Calculated properties

Formula; Space group; Case; Method; Result; measured
ordered Sn0.5Ge0.5O2; Pmn2_1; -; DFT-PBEsol; "unit cell dimension a 3.059 Å; b 9.232 Å; cell length c 4.578 Å"; -
Al4B2As3Sb3; P3m1; Te substituting for Sb (next to 4 Al), 1 in 9; DFT-PBEsol; "unit cell dimension a 3.959 Å; cell length c 19.89 Å; avg. dopant–NN distance (4 neighbors) 2.657 Å; relative change in volume per atom 0.127 %"; -
Ga4AlPAs4; P1; -; DFT-PBE; "unit cell dimension a 4.025 Å; b 4.027 Å; cell length c 16.60 Å"; -
intermetallic MgAg3; Cmmm; In substitutional on Mg (In_Mg), 1-in-8 replacement; DFT-PBE; "unit cell dimension a 5.909 Å; b 8.114 Å; cell length c 3.042 Å; avg. dopant–NN distance (12 neighbors) 2.985 Å; relative change in volume per atom 0.567 %"; -
Pd; -; (111) film, about 13 Å thick; DFT-PBEsol; "unit cell dimension a 2.740 Å; mean NN distance 2.738 Å; distance between the outermost atomic planes 11.20 Å"; -
gamma-Ir2Zn11; -; -; DFT-PBEsol; unit cell dimension a 8.987 Å; a = 9.107 Å (diffraction)
InGa3Se2S2; P3m1; Sb substitutional on S (Sb_S) (next to 3 Ga), 25% Sb-doped; PBE+D3(BJ); "unit cell dimension a 3.754 Å; cell length c 16.28 Å; avg. dopant–NN distance (3 neighbors) 2.752 Å; relative change in volume per atom 2.761 %"; -
InGaPAs; R3m; -; DFT-PBE; "unit cell dimension a 4.140 Å; cell length c 20.27 Å; mass density 4.807 g cm⁻³; mean NN distance 2.461 Å; smallest interatomic separation 2.383 Å"; -
W4SeS7; R3m; -; PBE+D3(BJ); "unit cell dimension a 6.343 Å; cell length c 18.29 Å; mass density 8.117 g cm⁻³; mean NN distance 2.418 Å; average interlayer spacing 6.098 Å"; -
ScBiAl2O6; R3; Ge substituting for Bi, 1 in 4; DFT-r2SCAN; "unit cell dimension a 5.201 Å; cell length c 13.17 Å; avg. dopant–NN distance (6 neighbors) 2.148 Å; relative change in volume per atom -1.199 %"; -
GeSi4; C2; -; DFT-PBEsol; "unit cell dimension a 12.24 Å; b 5.475 Å; cell length c 8.656 Å"; -
C11b Hf2Cu; -; -; DFT (LDA); "unit cell dimension a 3.109 Å; cell length c 10.85 Å"; a = 3.164, c = 11.153 Å (C11b)
aluminum gallium phosphide Al2GaP3; P3m1; Pb substitutional on Al (Pb_Al) (site 2 of 2), 1-in-8 replacement; DFT-PBE; "unit cell dimension a 3.934 Å; cell length c 9.671 Å; avg. dopant–NN distance (4 neighbors) 2.673 Å; relative change in volume per atom 3.568 %"; -
Ni4Co3Pt; P4/mmm; Cu substituting for Ni (next to 4 Co, 4 Ni and 4 Pt), 6.25% Cu; DFT-PBEsol; "unit cell dimension a 2.523 Å; cell length c 14.01 Å; avg. dopant–NN distance (12 neighbors) 2.546 Å; relative change in volume per atom 0.273 %"; -
α-scandium; -; -; DFT-PBEsol; "unit cell dimension a 3.275 Å; cell length c 5.078 Å; mass density 3.165 g cm⁻³; mean NN distance 3.166 Å; smallest interatomic separation 3.166 Å"; a = 3.31, c = 5.26 Å (hcp, 298 K), density = 3 g/cm³ (hcp)
barium titanium zirconium oxide Ba2TiZrO6; P4/mmm; -; DFT-r2SCAN; "unit cell dimension a 4.120 Å; cell length c 8.170 Å; mass density 6.103 g cm⁻³; mean NN distance 2.182 Å; average bond length from Ti to its 6 closest atoms 2.022 Å"; -